Compound; Space group; Case; expt.; Method; Remark; Result
Al2BP3; I-4m2; -1% uniaxial strain along [100]; -; optB86b-vdW; -; hole mass (harmonic mean over directions) 0.343 m_e
PtAl4; I4/mmm; -; -; PET-OMAD-S (machine-learned potential); -; "shear modulus (Hill average) 41.27 GPa; Young's modulus (Hill average) 108.9 GPa; elastic constant C11 143.8 GPa; elastic constant C12 79.30 GPa; elastic constant C13 70.86 GPa; elastic constant C33 179.0 GPa"
half-Heusler MgCuBi; -; -; -; DFT (PBEsol); -; "density of states within about 0.2 eV of the Fermi level 0.189 states/eV per atom; mean Fermi velocity 8.042 10⁵ m/s; shear modulus (Hill average) 31.92 GPa; Young's modulus (Hill average) 82.22 GPa; elastic constant C11 101.5 GPa; elastic constant C12 46.26 GPa"
rock-salt scandium antimonide; Fm-3m; at 1.5 GPa; -; BLYP; -; "density of states within about 0.2 eV of the Fermi level 0.171 states/eV per atom; mean Fermi velocity 6.032 10⁵ m/s"
CuAgIn2Te4; I-4; -; -; DFT (PBEsol); -; "density 6.053 g/cm³; mean distance to the nearest neighbour 2.645 Å; lattice constant a 6.291 Å; lattice constant c 12.64 Å; mean distance from Cu to its 4 nearest neighbours 2.558 Å; mean distance from Ag to its 4 nearest neighbours 2.736 Å"
GeSiO4; I-4; -; -; MACE-MPA-0 (machine-learned potential); -; formation energy -2.38 eV per atom
TiF2 (titanium difluoride); Fm-3m; -; -; HSE06+D3(BJ); -; largest spin moment on one atom 1.471 μB
cubic KTO; -; -0.75% biaxial strain in the (001) plane; unstrained KTaO3 (perovskite type, Pm-3m): density 7.013 g/cm³ (X-ray cell volume); DFT (PBEsol); -; "density 7.094 g/cm³; mean distance to the nearest neighbour 2.148 Å; shortest distance from Ta to its first shell of neighbours 1.980 Å; longest distance from Ta to its first shell of neighbours 2.000 Å; strain normal to the (001) plane 0.262 %"
antifluorite magnesium silicide; -; +2% uniaxial strain along [111]; unstrained Mg2Si (Fm-3m): smallest direct gap 2.17 eV (roughly, at 77 K, by reflectivity); DFT (PBEsol); doubtful: the gap is so narrow that the bands may be crossed or inverted; calculated smallest direct gap 1.701 eV
BaMg2Si2; I4/mmm; -; -; DFT (PBEsol); -; "density of states within about 0.2 eV of the Fermi level 0.305 states/eV per atom; shear modulus (Hill average) 41.01 GPa; Young's modulus (Hill average) 97.93 GPa; elastic constant C11 107.6 GPa; elastic constant C12 22.09 GPa; elastic constant C13 34.94 GPa"
InGa2P3; I-4m2; -; -; PET-OMAD-S (machine-learned potential); -; volume 21.8 Å³ per atom
zinc-blende aluminum arsenide; -; -; band gap 2.2 eV (0 K); HSE06@PBE; -; calculated band gap 2.09 eV
ordered In0.5Al0.5N; R3m; +1.5% biaxial strain in the (0001) plane; -; revPBE+D3(BJ); -; mean electron effective mass 0.14 electron masses
Rb2PbCl6; Fm-3m; -; -; GW (G0W0 from PBE); -; calculated band gap 2.87 eV
ordered Hg0.5Mg0.5S; P3m1; -; -; PET-MAD-S 1.6 (machine-learned potential); -; bulk modulus 56 GPa
ordered LiI0.25Br0.75; Pm-3m; -; -; DFT-LDA; -; formation energy -1.73 eV per atom
GaAl2P3; P3m1; -; -; PET-MAD-S 1.6 (machine-learned potential); -; volume 20.4 Å³ per atom
hexagonal magnesium diboride; -; +0.8% uniaxial strain along [0001]; unstrained MgB2 (P6/mmm): volume 9.68 Å³/atom (diffraction); CHGNet 0.3.0 (machine-learned potential); -; volume 9.7 Å³ per atom
NbRu2Al; P4/mmm; -; NbRu2Al (Fm-3m): volume 14.43 Å³/atom (diffraction); DFT-LDA; -; volume 14.1 Å³ per atom
ordered Sc0.5In0.5N; P3m1; -; -; DFT (PBE); -; formation energy -0.77 eV per atom
cubic BAs; F-43m; -2.4% biaxial strain in the (001) plane; -; DFT (PBEsol); -; mean electron effective mass 0.29 electron masses
ε-TiH2; I4/mmm; -; -; r2SCAN meta-GGA; without LO-TO splitting; highest zone-center phonon frequency 1412 cm⁻¹
ZrTi2HfN4; P4mm; -; -; r2SCAN meta-GGA; -; bulk modulus 264 GPa
hcp yttrium; P63/mmc; at 4 GPa; -; DFT (PBEsol); without LO-TO splitting; highest zone-center phonon frequency 162 cm⁻¹